Computed values

2H-SnS2 (P-3m1), -3.6% uniaxial strain along [1-100], other dimensions held by PBE+D3(BJ) (remark: without LO-TO splitting) → ω_max(Γ) 347 cm^-1; vs lab value: unstrained SnS2 (P-3m1): highest zone-centre phonon = 339 cm⁻¹ (single crystal, room-temperature far-infrared reflectivity)
trigonal HfSiC2 (P3m1) by PET-OMat-S (machine-learned potential) (remark: without LO-TO splitting) → ω_max(Γ) 796 cm^-1
hexagonal ZrNbN2 (P-6m2), +0.5% (0001) biaxial strain by MACE-MPA-0 (machine-learned potential) (remark: without LO-TO splitting) → ω_max(Γ) 622 cm^-1
monoclinic ordered Zr0.25Ti1.75N (Cm) by PET-OMat-S (machine-learned potential) (remark: without LO-TO splitting) → ω_max(Γ) 627 cm^-1
orthorhombic GeZnSnO4 (Pmma) by MACE-MPA-0 (machine-learned potential) (remark: without LO-TO splitting) → ω_max(Γ) 636 cm^-1
monoclinic ordered AlP0.2As0.8 (Cm) by MACE-MPA-0 (machine-learned potential) (remark: without LO-TO splitting) → ω_max(Γ) 393 cm^-1
orthorhombic ordered Ga0.25Al0.75As (Amm2), -1.2% (100) biaxial strain by GFN1-xTB (tight binding) (remark: without LO-TO splitting) → ω_max(Γ) 351 cm^-1
tetragonal Cu2PbGeS4 (I-4) by PET-MAD-S 1.6 (machine-learned potential) (remark: without LO-TO splitting) → ω_max(Γ) 335 cm^-1
cubic caesium lead fluoride (Pm-3m), -1% (001) biaxial strain by PBE (remark: doubtful; without LO-TO splitting) → ω_max(Γ) 156 cm^-1
monoclinic Ca2Ti2MnO8 (C2/m), +2% (001) biaxial strain by PBEsol (remark: without LO-TO splitting) → ω_max(Γ) 660 cm^-1
tiemannite (mercury(II) selenide), at 0.5 GPa by PBE (remark: without LO-TO splitting) → ω_max(Γ) 115 cm^-1; vs lab value: HgSe (F-43m) at ambient pressure: highest zone-centre phonon = 133 cm⁻¹ (90 K, Raman scattering)
cubic AuAgHg2 (Fm-3m) by MACE-MPA-0 (machine-learned potential) (remark: without LO-TO splitting) → ω_max(Γ) 94 cm^-1
orthorhombic Na5LiS6 (Amm2), at 2 GPa by r2SCAN (remark: without LO-TO splitting) → ω_max(Γ) 483 cm^-1
cubic Sn2Cu (Fm-3m) by PBEsol (remark: without LO-TO splitting) → ω_max(Γ) 133 cm^-1
orthorhombic Hf3GeO8 (Cmmm) by MACE-MPA-0+D3(BJ) (machine-learned potential) (remark: without LO-TO splitting) → ω_max(Γ) 778 cm^-1
hexagonal RbF (rubidium fluoride) (P6_3/mmc) by PBE (remark: without LO-TO splitting) → ω_max(Γ) 168 cm^-1; vs lab value: RbF (Fm-3m): highest zone-centre phonon = 156 cm⁻¹ (far-infrared reflection)